Calculations on As2S3 [C2/m] with PBE+D3(BJ) yield a V/N of 20.5 Å³ per atom. Measurements on As2S3 (P21/c) find a volume of 23.38 Å³/atom (diffraction).